rhombohedral Ag₂O (R3̄m), ε_biax = +3.6% in the (0001) plane / SOGGA11 / volume: 15.6 A^3/atom [measured: unstrained Ag2O (Pn-3m): volume 17.50 Å³/atom (diffraction)]
trigonal PbMgS₂ (P3m1), under 4 GPa / GLLB-SC / electron effective mass m*: 0.58 m_e
tetragonal Nb₅Te₂ (I4/mmm), ε_biax = -1% in the (001) plane / r2SCAN+D3(BJ) / volume: 20.6 A^3/atom
monoclinic In₂MnSn₂S₆ (C2/m) / r2SCAN meta-GGA (remark: doubtful: it includes the strain energy of another functional's geometry) / heat of formation: -0.63 eV per atom
tetragonal HfTaNb₂Ni₄Si₈ (I4mm), spin polarisation off / r2SCAN meta-GGA / near-Fermi-level density of states (DOS, window half-width ≈ 0.4 eV): 0.566 states/eV per atom
rhombohedral HgInAsSe (R3m), [11̄00], [112̄0] shear strain component = +2.25% / GGA-PBEsol / calculated energy gap: 0.00 eV
trigonal Co₂Mg₃ (P3̄m1) / PBEsol+DMFT / long-time d-shell moment in the paramagnet (maximum over sites): 0.542 Bohr magnetons / largest instantaneous d-shell moment m_inst: 1.364 Bohr magnetons / QP mass enhancement: 2.001
MnPtO3 (R-3) / DFT-LDA / magnetic moment per atom: 0.00 μ_B/atom
trigonal SrFeCr₂O₈ (P3̄m1), under uniaxial strain of +1% in the [112̄0] direction / HSE06 hybrid DFT / calculated energy gap: 0.00 eV
hexagonal CrSn₂ (P6₂22), ε_biax = +0.75% in the (0001) plane / GGA-PBEsol / (0001) out-of-plane strain: -0.366 %
PbHg4Se2Te3 (I-4m2) / MS0 / volume: 34.4 A^3/atom
orthorhombic Al₄SiO₄ (Cmc2₁) / HSE06+BSE / median optical transition energy: 6.559 eV
tetragonal LaOF (P4/nmm) / GGA-PBEsol / calculated direct gap Eg,dir: 4.688 eV
orthorhombic Zr₂FeCo₂ (Immm) / SevenNet-l3i5 (machine-learned potential) / bulk elastic modulus: 144 GPa
tetragonal Zr₃Ru₂Pt (P4/mmm), ε_biax = +1% in the (001) plane / GGA-PBEsol (remark: doubtful) / elastic strain energy: 2.591 meV/atom
orthorhombic SrIrPd (Imma) / AM05 (remark: doubtful: it includes the strain energy of another functional's geometry) / heat of formation: -0.33 eV per atom